At the PET-OMAD-S+D3(BJ) (machine-learned potential) level, CsKPtF6 (F-43m) shows an arithmetic mean of the Voigt and Reuss shear moduli of 8.04 GPa, a Young's modulus (Voigt–Reuss–Hill average) of 21.23 GPa, a c11 of 29.75 GPa, a c12 of 14.64 GPa and a c44 of 8.38 GPa.

According to PBE, tetragonal LuSi2TaO8 (I-4) (-1.2% equibiaxial strain in (001)) has a volume of 9.8 Å^3/atom.

At the PBE level, rhombohedral ZnZrH6 (R-3m) (remark: doubtful) shows a D(E) averaged from about 0.2 eV below to about 0.2 eV above E_F of 0.057 states/eV per atom.

At the PBE level, NiCu7 (C2/m) (+2.4% biaxial strain in the (001) plane) shows a calculated VBM–CBM gap of 0.00 eV.

At the PBEsol level, trigonal Au3CdSn (P3m1) shows a volume of 20.7 Å^3/atom.

According to PBEsol+D3(BJ), cubic cuprous oxide (Cu2O) (Pn-3m) (at 9 gigapascals) has a volume of 11.8 Å^3/atom. Experiment gives Cu2O (Pn-3m) at ambient pressure a volume of 12.97 Å³/atom (diffraction).

At the PBEsol level, cubic double perovskite Sr2MnWO6 (Fm-3m) shows a magnetization M of 0.36 μB per atom.

At the RPBE level, antifluorite lithium telluride (at 2 gigapascals) shows a volume of 22.3 Å^3/atom. In the lab, Li2Te (Fm-3m) at ambient pressure shows a volume of 22.93 Å³/atom (diffraction).

At the PBE level, rhombohedral lithium aluminum telluride (LiAlTe2) (R-3m) shows a lowest optical phonon frequency at Γ (imaginary shown as negative) of 60.73 cm-1.

According to WC, trigonal PbAs2O6 (P-31m) has a calculated smallest direct gap of 2.572 eV.

According to PBEsol, tetragonal GeZrO3 (I4/m) (at 0.5 gigapascals) has a calculated VBM–CBM gap of 1.95 eV.

According to optB88-vdW, hexagonal WSeTe (P6_3mc) (remark: without LO-TO splitting) has a top zone-centre optical mode of 268 cm-1.

At the rSCAN level, Na5Sr2As3 (I4/mmm) shows a calculated VBM–CBM gap of 0.65 eV.

According to PET-OMAD-S+D3(BJ) (machine-learned potential), cubic indium nitride (-1.5% equibiaxial strain in (001)) has a volume of 15.1 Å^3/atom. As measured, unstrained InN (P63mc) has a volume of 15.39 Å³/atom (diffraction).

At the PBEsol level, tetragonal Pb2ZrSnO6 (P4mm) shows a length of lattice vector a of 4.121 Å, a c of 8.294 Å, a density of 8.493 g/cm^3, a mean NN distance of 2.141 Å, a minimum first-shell distance around Zr of 2.004 Å and a maximum first-shell bond length around zirconium of 2.193 Å.

According to PBE, hexagonal silicon (Si) (P6_3/mmc) (remark: without LO-TO splitting) has a top zone-centre optical mode of 250 cm-1. Experiment gives Si (diamond, Fd-3m) a highest zone-centre phonon of 520.2 cm⁻¹ (single crystal, 298 K, Raman scattering).

According to MACE-MPA-0 (machine-learned potential), ZrRuCo5Ge6 (Cmm2) (+1.5% biaxial strain in the (010) plane) has a volume of 14.0 Å^3/atom.

According to r2SCAN, Fe4Co5Ni (P4/mmm) (-3% uniaxial strain along [100]) has a D(E) averaged from about 0.2 eV below to about 0.2 eV above E_F of 0.502 states/eV per atom, a spin polarization near the Fermi level of -46.33 %, a largest local magnetic moment (spin contribution) of 2.978 Bohr magnetons, an E(ε) − E(0) of 6.532 meV atom⁻¹ and a uniaxial stress (tension positive) of -5.677 GPa.

According to PBE, rhombohedral FeCo3S8 (R-3) (+1% equibiaxial strain in (0001)) has a magnetization M of 0.25 μB per atom.

At the r2SCAN+D4 level, demicheleite-(Br) (bismuth sulfobromide) shows a direction-averaged hole mass m_h (harmonic mean) of 0.936 mₑ.

According to PBE+D3(BJ), TaVO5 (P21/m) (+1.2% shear strain between [100] and [010]) (remark: doubtful: the cell may not be fully relaxed) has a direction-averaged hole mass m_h (harmonic mean) of 2.632 mₑ, an E(ε) − E(0) of 0.350 meV atom⁻¹ and a shearing stress of 0.767 GPa.

According to SCAN, orthorhombic ZrTaNb2N4 (Pmm2) has a D(E) averaged from about 0.2 eV below to about 0.2 eV above E_F of 0.348 states/eV per atom.

According to PBE, orthorhombic FeCoPtNi (Pmm2) has a D(E) averaged from about 0.2 eV below to about 0.2 eV above E_F of 0.992 states/eV per atom, a mean Fermi speed of 2.835 10⁵ m/s, a spin polarization near the Fermi level of -60.86 % and a largest local magnetic moment (spin contribution) of 2.754 Bohr magnetons.

At the PBE+D3(BJ) level, VReS2Se2 (P3m1) (on the lattice of TaReS2Se2) shows a magnetization M of 0.14 μB per atom.

At the SevenNet-0 (machine-learned potential) level, B2 ScCu shows an aggregate compressional wave velocity V_P of 4.868 km/s, a shear sound speed (polycrystalline) of 1.993 km/s and a Debye temperature from elastic constants of 259.9 K.

According to MACE-MPA-0 (machine-learned potential), trigonal Pd2AlSi2 (P-3m1) has a volume of 15.6 Å^3/atom.

At the r2SCAN+rVV10 level, orthorhombic TaNb2P3 (Amm2) shows a D(E) averaged from about 0.2 eV below to about 0.2 eV above E_F of 0.165 states/eV per atom.

According to PBE, tetragonal ordered Sn0.1Si0.4Ge0.5 (I-4m2) (+1.5% equibiaxial strain in (001)) has an E(ε) − E(0) of 3.868 meV atom⁻¹ and a half-trace of the in-plane stress tensor (compression negative) of 1.801 GPa.

At the HSE06 level, monoclinic AuAlCl2Br2 (Cm) shows a calculated smallest direct gap of 2.542 eV.

According to PBEsol, cristobalite-type BAsO4 (I-4) has a volume of 11.6 Å^3/atom. Experiment gives BAsO4 (I-4) a volume of 11.26 Å³/atom (diffraction).

According to PBE, tetragonal In3PSb2 (I4/mmm) (-0.8% uniaxial strain parallel to [001]) has a volume of 26.5 Å^3/atom.

At the PET-OMat-S (machine-learned potential) level, tetragonal Sc2Y2AlN5 (I4mm) (remark: without LO-TO splitting) shows a top zone-centre optical mode of 775 cm-1.